We ran revPBE on FeB-type TiSi (+0.75% biaxial strain in the (001) plane) and found that its electronic DOS in a window of about ±0.2 eV centered on the Fermi energy is 0.310 states/eV per atom. We ran DFT (PBE) on AlB2P2Sb in No. 156 (at 2.5 GPa) and found that its lattice parameter a is 3.587 Å, its lattice parameter c is 8.950 Å, its crystal density is 3.867 g cm⁻³, its mean nearest-neighbour distance is 2.119 Å, its smallest first-neighbour distance of phosphorus is 1.955 Å and its longest center-to-vertex distance in the P coordination polyhedron is 2.369 Å. We ran GW (G0W0@PBE) on KAgH2O2 in No. 6 and found that its calculated Eg (direct) is 2.721 eV. When MoPb2 in No. 180 is calculated with PET-OMat-S (machine-learned potential), the bulk modulus K is 92 GPa. We ran rigid-ion Morse (force field) on SrCaTi2O6 in P4mm (remark: doubtful) and found that its volume per atom is 11.7 Å³/atom. We ran DFT (LDA) on hexagonal beta-CuCNS and found that its ΔEf is 0.10 eV/atom. We ran DFT (PBE) on Fe9Pt2Co in No. 123 and found that its crystal density is 10.47 g cm⁻³, its mean nearest-neighbour distance is 2.518 Å, its lattice parameter a is 4.074 Å, its lattice parameter c is 9.094 Å and its mean distance between the cobalt site and the 12 closest atoms is 2.607 Å. When K4CrPtF12 in No. 166 is calculated with DFT (PBE) (remark: doubtful), the lattice parameter c is 29.32 Å. Measurements on PbTiO3 (P4mm) find a formation enthalpy of -1191 kJ/mol (single crystal, 298 K, Knudsen effusion mass spectrometry with DSC heat capacities). When cubic perovskite PbTiO3 is calculated with DFT (r2SCAN), the ΔEf is -2.52 eV/atom. When MgHgAs2O7 in No. 5 is calculated with MACE-MPA-0 (machine-learned potential) (remark: doubtful: it relaxed to a cell whose proportions differ from the given one's by over 8%), the volume per atom is 14.0 Å³/atom. We ran DFT (r2SCAN) on Sn2Si3GeP8 in No. 6 and found that its volume per atom is 22.7 Å³/atom. When RhMn in No. 123 is calculated with DFT (LDA) (remark: not the ground state), the ΔEf is -0.02 eV/atom. We ran LAK on W3MoSe8 in No. 187 and found that its calculated bandgap is 1.07 eV. In experiments on NaNbO3 (Pbcm), the formation enthalpy is -1315.9 kJ/mol, or -2.7277 eV/atom (298 K). When tetragonal NaNbO3 in No. 127 is calculated with DFT (PBEsol), the ΔEf is -2.57 eV/atom. We ran MACE-MPA-0 (machine-learned potential) on BaAl2HfO6 in No. 44 (remark: without LO-TO splitting) and found that its highest phonon wavenumber at q = 0 (without LO–TO splitting) is 746 1/cm. We ran DFT (PBEsol) on B2 CoAl and found that its electronic DOS in a window of about ±0.2 eV centered on the Fermi energy is 0.408 states/eV per atom and its average band velocity magnitude at EF is 3.010 10⁵ m/s. When Sc3AlN4 in No. 123 is calculated with DFT (r2SCAN), the volume per atom is 10.8 Å³/atom. When an ultrathin sheet of Sb2Te3 (-1.5% biaxial strain in its plane) is calculated with DFT (PBE), the valence band maximum below the vacuum level is 4.87 eV. Experiment gives unstrained ZrO2 (cubic fluorite, Fm-3m) a band gap of 5.8 eV (indirect). We ran DFT (PBE) on ZrO2 in Fm-3m (on the lattice of CeO2) and found that its calculated bandgap is 2.85 eV. We ran SevenNet-0+D3(BJ) (machine-learned potential) on CdHg4S5 in No. 119 and found that its C44 is 13.54 GPa, its Poisson's ratio (Hill) is 0.429, its polycrystalline longitudinal sound velocity is 3.078 km/s, its aggregate shear-wave velocity VS is 1.087 km/s and its Debye characteristic temperature from elastic data is 124.3 K. We ran hybrid DFT (HSE06) on InAl2P2Sb in No. 156 (on the lattice of InAl2P2As) and found that its calculated bandgap is 1.08 eV. As measured, ZnS (15-layer polytype, R3m) at ambient pressure has a volume of 19.85 Å³/atom (diffraction). We ran DFT (PBEsol) on 15R-ZnS in No. 160 (at 12 GPa) and found that its volume per atom is 17.1 Å³/atom. When In3GaTe2Se2 in No. 156 (-4.5% uniaxial strain along [1-100]) is calculated with PBE+D3(BJ), the E_strain is 10.77 meV/atom and the uniaxial stress (+ tensile, − compressive) is -2.471 GPa. Measurements on unstrained CdIn2Te4 (I-4) find a volume of 34.10 Å³/atom (diffraction). We ran SevenNet-l3i5 (machine-learned potential) on defect chalcopyrite CdIn2Te4 (+1.6% uniaxial strain along [001]) and found that its volume per atom is 37.6 Å³/atom. When hcp Sn in P63/mmc is calculated with AM05, the electronic DOS in a window of about ±0.2 eV centered on the Fermi energy is 0.522 states/eV per atom and the average band velocity magnitude at EF is 12.16 10⁵ m/s. We ran AM05 on Ba4SrZr5O15 in No. 65 and found that its calculated bandgap is 3.09 eV. We ran SCAN on Hf3ZrO8 in No. 1 (+0.75% biaxial strain in the (001) plane) and found that its electron band mass is 2.13 m₀. We ran DFT (PBEsol) on tetragonal Sr2MgWO6 (-3% biaxial strain in the (001) plane, other dimensions held) (remark: doubtful) and found that its directional harmonic mean hole mass ⟨1/mh*⟩⁻¹ is 2.034 m₀. We ran revTPSS on Tl3TaSe4 in I-43m and found that its calculated Eg (direct) is 2.215 eV. When WO3 (P4/ncc) is measured, the volume is 13.74 Å³/atom (diffraction). We ran DFT (r2SCAN) on tetragonal WO3 in No. 130 and found that its volume per atom is 13.6 Å³/atom. We ran DFT (PBEsol) on Fe2Co4InAl in R-3m (+2.4% biaxial strain in the (0001) plane) and found that its strain perpendicular to the (0001) plane is -1.492 %. We ran DFT (PBEsol) on WNbSi2 in No. 71 (on the lattice of TiNbSi2) and found that its electronic DOS in a window of about ±0.2 eV centered on the Fermi energy is 0.588 states/eV per atom, its average band velocity magnitude at EF is 6.803 10⁵ m/s, its G_VRH is 59.70 GPa, its Hill-averaged Young's modulus is 162.9 GPa, its Poisson's ratio (Hill) is 0.364 and its polycrystalline longitudinal sound velocity is 5.479 km/s.